formula, symmetry, case, experiment, method, remark, result
monoclinic NiCuAl2, P2/m, -, -, PET-OMat-S (machine-learned potential), -, V/N 13 Å³ per atom
berlinite (AlPO4), P3121, -, "density = 2.62 g/cm³ (berlinite, 298 K), a = 4.92, c = 10.91 Å (C8, quartz type, form stable below 800 C)", LDA, -, density ρ 2.697 g/cm³; mean nearest-neighbor separation 1.563 Å; unit cell dimension a 4.892 Å; unit-cell parameter c 10.87 Å; avg. NN distance at the Al site (4 neighbors) 1.736 Å
Sr2ZrTiO6, I4/m, -, -, PBEsol, -, lowest ω_opt(Γ) (< 0 if imaginary) -29.56 cm⁻¹; ε∞ (isotropic average) 5.384; zero-frequency electronic refractive index (directional average) 2.320; ne − no 0.019
L21 MnFe2Si, -, -, -, PET-OMat-S (machine-learned potential), not the ground state, bulk modulus B 272 GPa
La3FeAl2O9, P4/mmm, -1.2% biaxial strain in the (001) plane, -, PBEsol, -, V/N 11 Å³ per atom
HgZnCl4, -, "nanosheet, lattice fixed to that of HgZnBr4", -, PBEsol, -, EA 5.1 eV
WMoS2Se2, P-6m2, +3% biaxial strain in the (0001) plane, -, PBE+D3(BJ), -, V/N 19 Å³ per atom
HgVSbO4, P4322, -, -, PBE+U, -, net spin moment 0.0 μ_B/atom
rhombohedral W3Mo4, R3m, -, -, PET-OMAD-S (machine-learned potential), without LO-TO splitting, highest optical phonon frequency at Γ 226 cm⁻¹
rhombohedral Cr3TiSi4, R3, -, -, MACE-MPA-0 (machine-learned potential), without LO-TO splitting, highest optical phonon frequency at Γ 418 cm⁻¹
CaZrO3, Cm, -0.8% biaxial strain in the (010) plane, -, MACE-MPA-0 (machine-learned potential), -, elastic strain energy 0.865 meV per atom; half-trace of the in-plane stress tensor (compression negative) -1.327 GPa
cubic perovskite LaAlO3, -, "under uniaxial strain of +3% in the [110] direction, other dimensions fixed", -, WC, -, hole conductivity effective mass (directional harmonic mean) 0.914 m₀
orthorhombic FeCoB, Ima2, "+3% biaxial strain in (001), no Poisson relaxation", -, MACE-MPA-0 (machine-learned potential), -, elastic strain energy 26.63 meV per atom; half-trace of the in-plane stress tensor (compression negative) 15.23 GPa
monoclinic Si5GeN8, Pm, (100) plane strained biaxially by -1.6%, -, PBEsol, -, hole conductivity effective mass (directional harmonic mean) 1.121 m₀; elastic strain energy 8.043 meV per atom; half-trace of the in-plane stress tensor (compression negative) -7.501 GPa
tetragonal KLaTi2O6, P4/mmm, -, -, HSE06, -, calculated bandgap energy 3.4 eV
NiFe, Pm-3m, -, -, PET-OMat-S (machine-learned potential), doubtful: the cell is unstable against strain in DFT, elastic constant C11 22.06 GPa; elastic constant C12 187.3 GPa; elastic constant C44 94.73 GPa
LaOBiS2, -, nanosheet, -, RPBE, -, EA 4.2 eV
trigonal MgZnO2, P3m1, (11-20) plane strained biaxially by +3%, -, rigid-ion Morse (force field), -, elastic strain energy 10.30 meV per atom; half-trace of the in-plane stress tensor (compression negative) 4.921 GPa
hexagonal HfC2, P6/mmm, -, -, rSCAN, -, V/N 10 Å³ per atom
orthorhombic Ag2CrO4, Cmcm, -, Ag2CrO4 (Pnma): formation enthalpy = -1.05 eV/atom (298 K), LDA, doubtful: it includes the strain energy of another functional's geometry, ΔEf -1.3 eV/atom
tetragonal Co2NiPt, I4/mmm, -, -, PBE, -, V/N 12 Å³ per atom
ZrSSe, -, "nanosheet, lattice fixed to that of SnSSe", -, PBE, without LO-TO splitting, highest optical phonon frequency at Γ 303 cm⁻¹
cubic KLaNbRuO6, F-43m, uniaxially strained by -1.5% along [111], -, PBEsol, -, elastic strain energy 1.433 meV per atom; uniaxial tensile stress (negative in compression) -2.455 GPa
hexagonal Co4MgGe, P-6m2, at 10 GPa, -, LDA, -, calculated bandgap energy 0.0 eV
monoclinic CSi7, Cm, -, -, GFN1-xTB (tight binding), -, V/N 19 Å³ per atom
CrFeCo4Ge2, R-3m, -, -, PBE, doubtful, density of states within about 0.2 eV of the Fermi energy 0.362 states/eV per atom; degree of spin polarisation around EF 68.50 %
trigonal Re2SSe3, P3m1, -, -, rev-vdW-DF2, -, ΔEf -0.1 eV/atom
AgGaBr4, -, sheet, -, HSE06, -, calculated smallest valence-to-conduction band gap at the same k-point 2.686 eV
cubic SrCoO3, -, -, "a = 3.829 Å (diffraction), density = 5.605 g/cm³ (perovskite, from unit-cell volume)", PBE, -, unit cell dimension a 3.832 Å; density ρ 5.743 g/cm³; mean nearest-neighbor separation 2.075 Å; smallest first-neighbour distance of strontium 2.709 Å; longest Sr bond length in the first coordination shell 2.709 Å
rhombohedral Al4P3As, R3m, uniaxially strained by -0.5% along [11-20], -, WC, doubtful, average electron effective mass 0.32 m₀
trigonal Hf3TaNb2C6, P-3m1, (11-20) plane strained biaxially by +2.4%, -, r2SCAN, -, density of states within about 0.4 eV of the Fermi energy 0.288 states/eV per atom
half-Heusler TiCoSb, -, "under uniaxial strain of +2.4% in the [110] direction, other dimensions fixed", -, PBE0, -, calculated smallest valence-to-conduction band gap at the same k-point 3.117 eV